formula; space group; expt.; functional; result
half-Heusler ZrCoSb; -; linear thermal expansion coefficient = 8.8 10⁻⁶/K (polycrystal, 96% dense, 300 to 1073 K, push-rod dilatometer); r2SCAN meta-GGA; "fully quasi-harmonic mean linear thermal expansivity at T = 300 K computed with r2SCAN 8.0 ppm/°C; percentage of the positive CTE contribution offset by negative-Grüneisen modes at 300 K (r2SCAN) 0.00 %"
GaSbO4; I41md; -; r2SCAN meta-GGA; "fully quasi-harmonic mean linear thermal expansivity at T = 300 K computed with r2SCAN 5.0 ppm/°C; percentage of the positive CTE contribution offset by negative-Grüneisen modes at 300 K (r2SCAN) 1 %; r2SCAN lattice thermal conductivity to linear CTE ratio κL/α at 300 K 5.08 MW/m"
Nd₂Zn₆PbGe₂; Amm2, #38; -; r2SCAN meta-GGA; "fully quasi-harmonic mean linear thermal expansivity at T = 300 K computed with r2SCAN 25.3 ppm/°C; percentage of the positive CTE contribution offset by negative-Grüneisen modes at 300 K (r2SCAN) 0.00 %; Young's modulus times the square of the r2SCAN mean linear thermal expansion coefficient at 300 K 49.3 J/(m³ K²)"
TaFeCo₄; P3m1, #156; -; r2SCAN meta-GGA; "fully quasi-harmonic mean linear thermal expansivity at T = 300 K computed with r2SCAN 7.7 ppm/°C; percentage of the positive CTE contribution offset by negative-Grüneisen modes at 300 K (r2SCAN) 0.00 %; CTE-mismatch stress per kelvin on a Si substrate (r2SCAN CTE) 1.52 MPa/K"
phenakite (Be₂SiO₄); -; linear thermal expansion coefficient = 6.39 10⁻⁶/K (phenacite); r2SCAN meta-GGA; "fully quasi-harmonic mean linear thermal expansivity at T = 300 K computed with r2SCAN 3.1 ppm/°C; percentage of the positive CTE contribution offset by negative-Grüneisen modes at 300 K (r2SCAN) 4 %"
D019 WIr₃; -; -; r2SCAN meta-GGA; "fully quasi-harmonic mean linear thermal expansivity at T = 300 K computed with r2SCAN 5.9 ppm/°C; percentage of the positive CTE contribution offset by negative-Grüneisen modes at 300 K (r2SCAN) 0.00 %; CTE-mismatch stress per kelvin on a Si substrate (r2SCAN CTE) 2.25 MPa/K"
9R-Si; R-3m, #166; Si (phase not stated): linear thermal expansion coefficient = 2.6 10⁻⁶/K (thermally oxidized Si substrate); r2SCAN meta-GGA; "fully quasi-harmonic mean linear thermal expansivity at T = 300 K computed with r2SCAN 2.9 ppm/°C; percentage of the positive CTE contribution offset by negative-Grüneisen modes at 300 K (r2SCAN) 27 %; minimum principal CTE α_min at 300 K (r2SCAN) 2.8 ppm/°C; maximum directional CTE α_max (r2SCAN, 300 K) 3.0 ppm/°C; difference between the largest and smallest axial coefficients of thermal expansion at 300 K from r2SCAN 0.2 ppm/°C"
NiP; Fm-3m; -; r2SCAN meta-GGA; "fully quasi-harmonic mean linear thermal expansivity at T = 300 K computed with r2SCAN 6.2 ppm/°C; percentage of the positive CTE contribution offset by negative-Grüneisen modes at 300 K (r2SCAN) 24 %; r2SCAN-estimated thermal pressure coefficient αK_T at high temperature 1.21 MPa/K"
MgBeSe₂; I-42d, #122; -; r2SCAN+rVV10; "fully quasi-harmonic mean linear thermal expansivity at T = 300 K computed with r2SCAN 7.2 ppm/°C; percentage of the positive CTE contribution offset by negative-Grüneisen modes at 300 K (r2SCAN) 12 %"
CuZn10Mn13Te24; C222; -; r2SCAN+rVV10; "fully quasi-harmonic mean linear thermal expansivity at T = 300 K computed with r2SCAN 5.7 ppm/°C; fraction of the positive contribution to thermal expansion canceled by modes with negative Grüneisen parameters at 300 K (dispersion-corrected r2SCAN) 45 %"
Li₄ZnGa₂; R-3m, #166; -; r2SCAN meta-GGA; "fully quasi-harmonic mean linear thermal expansivity at T = 300 K computed with r2SCAN 36.1 ppm/°C; percentage of the positive CTE contribution offset by negative-Grüneisen modes at 300 K (r2SCAN) 0.00 %; Young's modulus times the square of the r2SCAN mean linear thermal expansion coefficient at 300 K 80.7 J/(m³ K²)"
MgNi; Pm-3m; -; r2SCAN meta-GGA; "fully quasi-harmonic mean linear thermal expansivity at T = 300 K computed with r2SCAN 16.2 ppm/°C; percentage of the positive CTE contribution offset by negative-Grüneisen modes at 300 K (r2SCAN) 0.00 %"
K₆Mg₃As₄S₁₂; I-43d, #220; -; r2SCAN meta-GGA; "fully quasi-harmonic mean linear thermal expansivity at T = 300 K computed with r2SCAN 11.5 ppm/°C; percentage of the positive CTE contribution offset by negative-Grüneisen modes at 300 K (r2SCAN) 18 %"
ScSbO₄; Cmmm, #65; -; r2SCAN meta-GGA; "fully quasi-harmonic mean linear thermal expansivity at T = 300 K computed with r2SCAN 4.2 ppm/°C; percentage of the positive CTE contribution offset by negative-Grüneisen modes at 300 K (r2SCAN) 12 %; r2SCAN lattice thermal conductivity to linear CTE ratio κL/α at 300 K 8.13 MW/m"
Ni3Sb; Pm-3m; -; r2SCAN meta-GGA; "fully quasi-harmonic mean linear thermal expansivity at T = 300 K computed with r2SCAN 15.5 ppm/°C; percentage of the positive CTE contribution offset by negative-Grüneisen modes at 300 K (r2SCAN) 0.00 %; Young's modulus times the square of the r2SCAN mean linear thermal expansion coefficient at 300 K 37.6 J/(m³ K²)"
Cu₃As; Pmmn, #59; -; r2SCAN meta-GGA; "fully quasi-harmonic mean linear thermal expansivity at T = 300 K computed with r2SCAN 29.3 ppm/°C; percentage of the positive CTE contribution offset by negative-Grüneisen modes at 300 K (r2SCAN) 0.00 %; Young's modulus times the square of the r2SCAN mean linear thermal expansion coefficient at 300 K 49.5 J/(m³ K²)"
Cu13Cd2Sn3; I-4m2; -; r2SCAN meta-GGA; "fully quasi-harmonic mean linear thermal expansivity at T = 300 K computed with r2SCAN 23.7 ppm/°C; percentage of the positive CTE contribution offset by negative-Grüneisen modes at 300 K (r2SCAN) 0.00 %"
YPtSbO₆; P312, #149; -; r2SCAN meta-GGA; "fully quasi-harmonic mean linear thermal expansivity at T = 300 K computed with r2SCAN 4.1 ppm/°C; percentage of the positive CTE contribution offset by negative-Grüneisen modes at 300 K (r2SCAN) 6 %"
TlRaO₃; I4/mcm, #140; -; r2SCAN meta-GGA; "fully quasi-harmonic mean linear thermal expansivity at T = 300 K computed with r2SCAN 24.4 ppm/°C; percentage of the positive CTE contribution offset by negative-Grüneisen modes at 300 K (r2SCAN) 1 %; Young's modulus times the square of the r2SCAN mean linear thermal expansion coefficient at 300 K 39.5 J/(m³ K²)"
ScIr₃Si₇; R-3c, #167; -; r2SCAN meta-GGA; "fully quasi-harmonic mean linear thermal expansivity at T = 300 K computed with r2SCAN 6.9 ppm/°C; percentage of the positive CTE contribution offset by negative-Grüneisen modes at 300 K (r2SCAN) 0.00 %"
orthorhombic perovskite SrZrO₃; Pnma, #62; linear thermal expansion coefficient = 10.9 10⁻⁶/K (perovskite); r2SCAN meta-GGA; "fully quasi-harmonic mean linear thermal expansivity at T = 300 K computed with r2SCAN 8.4 ppm/°C; percentage of the positive CTE contribution offset by negative-Grüneisen modes at 300 K (r2SCAN) 0.00 %; minimum principal CTE α_min at 300 K (r2SCAN) 1.2 ppm/°C; maximum directional CTE α_max (r2SCAN, 300 K) 11.8 ppm/°C; difference between the largest and smallest axial coefficients of thermal expansion at 300 K from r2SCAN 10.6 ppm/°C; lowest axial thermal expansion coefficient α_min at 300 K from r²SCAN 1.2 ppm/°C"
Li₄ZnP₂; Cc, #9; -; r2SCAN+rVV10; "fully quasi-harmonic mean linear thermal expansivity at T = 300 K computed with r2SCAN 25.8 ppm/°C; percentage of the positive CTE contribution offset by negative-Grüneisen modes at 300 K (r2SCAN) 0.00 %; Young's modulus times the square of the dispersion-corrected r2SCAN mean linear thermal expansion coefficient at 300 K 58.8 J/(m³ K²)"
ZnSc2S4; Fd-3m; -; r2SCAN meta-GGA; "fully quasi-harmonic mean linear thermal expansivity at T = 300 K computed with r2SCAN 8.8 ppm/°C; percentage of the positive CTE contribution offset by negative-Grüneisen modes at 300 K (r2SCAN) 3 %"
Be₂GeO₄; I-4, #82; -; r2SCAN meta-GGA; "fully quasi-harmonic mean linear thermal expansivity at T = 300 K computed with r2SCAN 4.0 ppm/°C; percentage of the positive CTE contribution offset by negative-Grüneisen modes at 300 K (r2SCAN) 2 %; r2SCAN lattice thermal conductivity to linear CTE ratio κL/α at 300 K 14.27 MW/m"